HSE06 gives monoclinic TlAlS2 (space group No. 15) an atomic volume of 28.0 Å³/atom.
PBE predicts that tetragonal KPt2Ge2 (space group No. 139) has a magnetic moment per atom of 0.00 μ_B/atom.
r²SCAN gives TiMoS (space group P4/nmm) a formation energy per atom of -0.99 eV/atom.
VASP (PBEsol with hybrid band edges) gives GaAs, doped with 10^18 cm⁻³ C, grown at 1000 °C with anion share 0 and 10^−3.5 bar of hydrogen, annealed at 350 °C a log10 p (cm^-3) of 17.97, an acceptor level above the valence band maximum of 0.0205 eV, a log₁₀(compensating charge density/cm⁻³) of 14.46 and a supersaturation in energy terms of 0.579 eV.
LDA predicts that tetragonal lithium sulfate (space group No. 122) has a density of 2.61 g/cc. When Li2SO4 (monoclinic, P21/c) is measured, the density is 2221 kg/m³ (298 K).
Our DFT code (PBEsol) gives Si: the Si(001) surface with 1 P and 1 H added, and 3 Si removed, structure 7f6780 an E_rel (start = 0) of -0.41 eV.
r²SCAN+D4 gives GeTe (space group Pnma) a density of 5.88 g/cc and a decomposition energy (negative if stable) of 41 meV per atom. Experimentally, GeTe (R3m) has a density of 6.14 g/cm³.
r²SCAN+rVV10 predicts that trigonal MgGeTeO6 (space group No. 163) has a density of 5.53 g/cc, a decomposition energy (negative if stable) of 2 meV per atom and a cohesive energy per atom of 4.69 eV/atom.
r²SCAN gives the (0001) surface of C40 CrSi2 (space group P6222) (no spin) a vacuum work function of 4.17 eV. Experiment gives CrSi2 (P6222) a work function of 3.78 eV.
Our DFT code (PBEsol) gives HfO2: polar orthorhombic HfO2 with 1 N, 1 Zr and 1 H added, and 1 Hf and 1 O removed, structure 6cf0b5 an E_rel (start = 0) of -0.31 eV.
r²SCAN gives orthorhombic K5InO4 (space group No. 59) a formation energy per atom of -1.46 eV/atom.
HSE06 gives Li2W2O7 (space group I4/mmm) a calculated direct gap Eg^dir of 2.86 eV. In experiments on Li2W2O7 (P-1), the optical gap is 4.03 eV (powder, absorption onset in UV-Vis diffuse reflectance).
r²SCAN+rVV10 predicts that trigonal Mn2TeI2 (space group No. 164) has a formation energy per atom of -0.41 eV/atom.
learned potential, on a structure that it relaxed and DFT didn't gives the (10-10) surface of NiAuSn2 (space group P-3m1) a MLIP adsorption energy E_ads of C at the MLIP-relaxed geometry of 3.60 eV, a MLIP adsorption energy of CH3 (MLIP-relaxed structure) of 0.55 eV and a MLP-predicted Ead of C minus that of CH3 on the MLP-relaxed structure of 3.05 eV.
r²SCAN predicts that orthorhombic molybdenum borocarbide (space group No. 63) has a formation energy per atom of -0.28 eV/atom.
drift-diffusion with the PBEsol/HSE06 barrier gives TiC on 3 nm HfO2 and 0.7 nm SiO2, oxygen plane with 3 vacant, contact plane with 4 vacant, second plane with 2 O a Vth of 0.487 V and a channel sheet density Ns of 2.36 10¹²/cm².
PBE predicts that BaCa3Au4 (space group P2/c) has a calculated band-gap energy of 0.00 eV.
r²SCAN gives a tetragonal Ca2Ru3IrSi4(001) slab (space group No. 132) a vacuum work function of 2.23 eV.
HSE06 predicts that layered perovskite Na2La2Ti3O10 has a calculated band-gap energy of 3.66 eV. Experiment gives it a band gap of 3.5 eV (powder).
r²SCAN predicts that a hexagonal Ho5Ir3(10-10) slab (space group No. 193) has a surface formation energy of 1.30 J/m2.
r²SCAN+rVV10 gives half-Heusler titanium cobalt antimonide a density of 7.64 g/cc, a decomposition energy (negative if stable) of -284 meV per atom and a cohesive energy per atom of 4.90 eV/atom.
r²SCAN gives Ba2CuNiN2 (space group Pmmm) a magnetic moment per atom of 0.00 μ_B/atom.
Our DFT code (PBE-D3) predicts that Zr in LEV-type silica with 2 Ge has a CH3CN binding energy (BE) of 86.1 kJ/mol, a density of 1.72 g/cc and a PLD of 3.1 angstrom.
PBE segregation energy in McLean's isotherm predicts that a polycrystal of Cu + 0.105% B with 120 nm grains separated by Σ5(310) boundaries has a solute content of the grain interiors of 0.009 at%.
r²SCAN predicts that tetragonal YPd5Al2 (space group No. 139) has a formation energy per atom of -0.96 eV/atom.
PBEsol barriers and modes in the five-frequency model predicts that Cd in Cu at 385 °C and −1.5 GPa (remark: positive pressure is hydrostatic tension) has a log10 of the solute diffusion coefficient in cm²/s of -17.44.
r²SCAN+rVV10 gives monoclinic CsBeBN2 (space group No. 8) a formation energy per atom of -1.06 eV/atom.
r²SCAN predicts that orthorhombic YTaON2 (space group No. 40) has a G-modulus of 121 GPa and a Young's modulus E of 302 GPa.
Our DFT code (r²SCAN) gives MoTe2, doped with 10^16.1 cm⁻³ Ti, grown at 800 °C with anion share 1 and 10^−4 bar of hydrogen, annealed at 600 °C a log10 p (cm^-3) of 16.10, a log10 dopant solubility [cm^-3] of 19.33 and a supersaturation in energy terms of -0.751 eV.
Our DFT code (r²SCAN) gives Si in Ge(001) at +1% strain under Te at Δμ = −0.09 eV a γ of 0.231 J/m2, a clearing potential Δμ_clear of -0.928 eV, a surface stress (mean) of -0.420 N/m, a distance to the nearest phase transition of 0.84 eV and an E_seg of -0.0977 eV.
r²SCAN+rVV10 predicts that an orthorhombic vanadium monosulfide(110) slab (space group No. 59) has a surface formation energy of 1.96 J/m2.
Our DFT code (r²SCAN) gives Ge, doped with 10^19.92 cm⁻³ Ga and 10^20 cm⁻³ Sn, grown at 900 °C with 10^−6 bar of hydrogen (remark: in holes, at the solubility limit) a log10 of the maximum achievable doping in cm⁻³ of 20.94.